DFT results

Crystal  Space group  System  Functional  Calculated band gap [eV]  measured
AuHfIn  Cmcm  (001) slab, 6.8 Å film  r²SCAN+SOC  0.0  -
ordered Cd0.6Zn0.4Te  Cm  -  HISS  2.1  Cd0.6Zn0.4Te (alloy, F-43m): band gap 1.84 eV (film, 4.5 K, exciton photoluminescence plus binding energy)
MgCu2GeSe4  I-42m  (100) surface, 8.6 Å film  HISS  1.9  -
Hf3PTe3  P21/m  (010) surface, 9.6 Å film  MVS  0.0  -
CrMoW  P4/nmm  (100) slab, 9.1 Å film  HSE12s+SOC  0.0  -
Ba2Cu3O6Sm  P4/mmm  -  mBEEF  0.0  -
RbKZn2P2  P-3m1  -  SCAN+rVV10  1.1  -
InLaMgZn  F-43m  (110) slab, 7.7 Å film  DFT-PBEsol  0.0  -
HRbS  P2_1/m  (010) slab, 10.1 Å film  DFT-HSE06  3.9  -
NbW2  P2_1/m  -  DFT-HSE06  0.0  -
As3B2In2P  Cm  (010) slab, 5.6 Å film  DFT-HSE06  0.5  -
HfRu2Si2  I4/mmm  (100) surface, 6.1 Å film  DFT-HSE06  0.0  -
Bi2Ti  Fddd  -  DFT-r2SCAN  0.0  -
La2RuSi  R3m  (11-20) slab, 8.4 Å film  DFT-PBEsol  0.0  -
LaPt2Zn2  I4/mmm  (100) surface, 4.0 Å film  HISS  0.0  -
Hg3STe2  Cmc21  (010) surface, 11.5 Å film  DFT-PBEsol  0.5  -
TaW  Fd-3m  (311) slab, 3.9 Å film  DFT-PBEsol  0.0  -
ordered Cd0.4Hg0.6Te  Imm2  -  DFT-HSE06  0.5  -
Ag2AlLa8  C2/m  (110) slab, 9.8 Å film  HISS  0.0  -
ordered In0.5Ga0.5P  P4/mmm  -  DFT-HSE06  0.0  In0.5Ga0.5P (alloy, F-43m): band gap 1.85 eV (direct)
As2CoHfY  P6_3mc  (11-20) slab, 8.0 Å film  HISS+SOC  0.4  -
In2Te  -  (110) film, about 12 Å thick  HISS  0.0  -
Nb2V3Al  P63/mmc  (10-10) surface, 12.7 Å film  DFT-HSE06  0.0  -
NbNiTi  Ima2  (010) slab, 12.1 Å film  DFT-HSE06  0.0  -